Task: estimate the PET-MAD-S 1.6 (machine-learned potential) result for AuAgIn in F-43m.
Answer: cell volume per atom 22.3 Å^3/atom

Q: What does GW (G0W0@PBE) give for wurtzite GaN in P63mc (+1.6% biaxial strain in the (11-20) plane)?
A: The calculated bandgap energy is 2.80 eV.
Experiment gives unstrained GaN (wurtzite, P63mc) a band gap of 3.42 eV (300 K).

Task: estimate the BLYP result for rock salt scandium monoantimonide in Fm-3m.
Answer: cell volume per atom 26.9 Å^3/atom
As measured, it has a volume of 25.14 Å³/atom (diffraction).

Q: What does DFT-PBE give for α-Zr2N2S (+2% biaxial strain in the (0001) plane, other dimensions held)?
A: The electron effective mass m* is 0.46 m_0.

Task: estimate the PET-OMAD-S (machine-learned potential) result for B4 magnesium monosulfide.
Answer: directionally averaged lattice thermal conductivity κL at 300 K 26.54 W m-1 K-1, lattice thermal conductivity κ⊥ (normal to c) at 300 K 25.87 W m-1 K-1, c-axis component of the lattice thermal conductivity tensor at 300 K 27.87 W m-1 K-1 and mean κ_lat of the monoisotopic crystal at T = 300 K 27.60 W m-1 K-1

Task: estimate the DFT-PBEsol result for anatase (titanium(IV) oxide) (at 5 GPa).
Answer: calculated smallest valence-to-conduction band gap at the same k-point 2.432 eV
When TiO2 (anatase, I41/amd) at ambient pressure is measured, the smallest direct gap is 3.5 eV.

Task: estimate the DFT-r2SCAN result for BaCu2S2 in I4/mmm.
Answer: formation energy from the elements -1.12 eV atom⁻¹

Q: What does DFT-PBEsol give for Ru2Al3 in I4/mmm?
A: The density of states N(E) averaged over approximately EF ± 0.2 eV is 0.260 states/eV per atom, the Hill-averaged shear modulus GH is 113.8 GPa, the isotropic Young's modulus in the Voigt–Reuss–Hill (VRH) scheme is 284.8 GPa, the C11 is 335.4 GPa, the C12 is 134.9 GPa and the C13 is 122.5 GPa.